First-principles data

Task: estimate the PBEsol result for hcp Ni [P63/mmc] (+1.6% uniaxial strain along [1-100], other dimensions held) (remark: doubtful).
Answer: mean Fermi velocity 1.915 10⁵ m/s

Experiment gives CuGaO2 (R-3m) a volume of 11.32 Å³/atom (diffraction).
Q: What does r2SCAN+D3(BJ) give for tetragonal copper gallium oxide [No. 107]?
A: The volume is 12.6 Å³ per atom.

Task: estimate the Tersoff (force field) result for orthorhombic ordered Si0.5Ge0.5 [No. 26].
Answer: shear modulus (Hill average) 55.87 GPa and Young's modulus (Hill average) 137.9 GPa

Task: estimate the PBE result for monoclinic Cu2GaAlO4 (copper gallium aluminum oxide) [No. 12].
Answer: mean electron effective mass 0.51 electron masses

Task: estimate the PBE+D3(BJ) result for WMoS2Se2 [Pm] (+1.5% uniaxial strain along [100]) (remark: without LO-TO splitting).
Answer: highest zone-center phonon frequency 424 cm⁻¹

Task: estimate the PBE+D3(BJ) result for Heusler LiAg2In.
Answer: density of states within about 0.2 eV of the Fermi level 0.267 states/eV per atom and mean Fermi velocity 12.80 10⁵ m/s

Task: estimate the r2SCAN result for cubic Ni-Fe compound NiFe [No. 221] (remark: doubtful: it includes the strain energy of another functional's geometry).
Answer: formation energy 0.04 eV per atom

Task: estimate the revTPSS result for tetragonal tungsten disilicide [No. 139] ((001) biaxial strain, ε = -2%).
Answer: density of states within about 0.2 eV of the Fermi level 0.095 states/eV per atom

Task: estimate the HSE06 result for cubic PbTiO3 [Pm-3m] (at 7.5 GPa).
Answer: calculated band gap 2.71 eV

Task: estimate the PBEsol result for BaSrZr2O6 [Pmm2].
Answer: elastic Debye temperature 509.0 K

Task: estimate the PBEsol result for orthorhombic Pd5PtGe3 (palladium platinum germanide) [No. 38] ((001) biaxial strain, ε = +3%).
Answer: longest distance from Ge to its first shell of neighbours 2.790 Å and strain normal to the (001) plane -3.868 %

Q: What does LDA give for orthorhombic MgSiN2 [Pna21] (+6.75% shear strain between [010] and [001])?
A: The mean electron effective mass is 0.38 electron masses.